First-principles data

MgSO4 (Pnma) by r2SCAN meta-GGA -> theoretical VBM–CBM gap 6.64 eV
CaInBr3 (Cmcm) by HSE06 hybrid DFT -> theoretical VBM–CBM gap 3.87 eV
marcasite-type NiSe2 (Pnnm) by r2SCAN meta-GGA -> theoretical VBM–CBM gap 0.35 eV
ZrInAl (I41/amd) by r2SCAN meta-GGA -> theoretical VBM–CBM gap 0.00 eV
YBiTe3 (R3m) by HSE06 hybrid DFT -> theoretical VBM–CBM gap 1.31 eV
aluminum tetraoxycarbide (Cmc21) by r2SCAN+rVV10 -> theoretical VBM–CBM gap 4.27 eV
BaIn2F8 (C2/m) by r2SCAN meta-GGA -> theoretical VBM–CBM gap 4.73 eV
FeGa2F9 (P-3c1) by HSEsol -> theoretical VBM–CBM gap 5.36 eV
Ag2HgSiSe4 (Pmn21) by r2SCAN meta-GGA -> theoretical VBM–CBM gap 0.40 eV
zinc-blende gallium antimonide (F-43m) by DD-RSH-CAM with spin-orbit coupling -> theoretical VBM–CBM gap 0.75 eV [measured: band gap 0.8 eV (80 K, optical absorption edge)]
Ruddlesden–Popper Ba3Zr2O7 by HSE06 hybrid DFT -> theoretical VBM–CBM gap 4.71 eV
PbGeO3 (R-3) by DD-RSH-CAM with spin-orbit coupling -> theoretical VBM–CBM gap 4.91 eV [measured: PbGeO3 (phase not stated): optical gap 3.94 eV (powder, nanostructure, flower-like microstructures of nanorods 100-300 nm wide, optical absorption edge)]
HfSi2O6 (C2/c) by DD-r2SCANH with spin-orbit coupling -> theoretical VBM–CBM gap 9.51 eV
Sc3GaN2 (P63/mmc) by DFT-LDA -> theoretical VBM–CBM gap 0.00 eV
Zn5TeSe4 (I-4m2) by G0W0 with spin-orbit coupling -> theoretical VBM–CBM gap 2.22 eV
CuGeAsS (R3m) by r2SCANh -> theoretical VBM–CBM gap 0.30 eV
alpha-hafnium oxide phosphate (C2/m) by r2SCAN meta-GGA -> theoretical VBM–CBM gap 5.58 eV
Sc3Co2In4 (P-6) by r2SCAN meta-GGA -> theoretical VBM–CBM gap 0.00 eV
LuScSiO5 (C2/c) by HSE06 hybrid DFT -> theoretical VBM–CBM gap 6.63 eV
AgAlTeS (Cc) by G0W0 with spin-orbit coupling -> theoretical VBM–CBM gap 2.66 eV
AgZn3InS5 (C2221) by HSE06 hybrid DFT -> theoretical VBM–CBM gap 2.27 eV
Sm2BiO2 (I4/mmm) by r2SCAN meta-GGA (remark: 4f levels left out) -> theoretical VBM–CBM gap 0.00 eV
BiScO3 (R3c) by G0W0 with spin-orbit coupling -> theoretical VBM–CBM gap 4.06 eV
RbHg(NO3)Cl2 (P63/mmc) by r2SCAN+rVV10 -> theoretical VBM–CBM gap 3.77 eV
zircon-type lutetium phosphate by DD-r2SCANH with spin-orbit coupling -> theoretical VBM–CBM gap 9.86 eV [measured: band gap 8.27 eV (approximate)]
TbZrO3Cl (C2/m) by HSE06 hybrid DFT (remark: 4f levels left out) -> theoretical VBM–CBM gap 6.13 eV
CuSbSe (Pmn21) by HSE06 hybrid DFT -> theoretical VBM–CBM gap 0.00 eV
CaMgPd (Pnma) by r2SCAN meta-GGA -> theoretical VBM–CBM gap 0.00 eV
AlGeSe3 (P-31m) by HSE06 hybrid DFT -> theoretical VBM–CBM gap 2.11 eV
BaSr2Sn3O9 (C2) by HSE06 hybrid DFT -> theoretical VBM–CBM gap 3.25 eV
MgSnAsP (I212121) by G0W0 with spin-orbit coupling -> theoretical VBM–CBM gap 1.85 eV
Hg2ZnS3 (Cc) by HSE06 hybrid DFT -> theoretical VBM–CBM gap 1.20 eV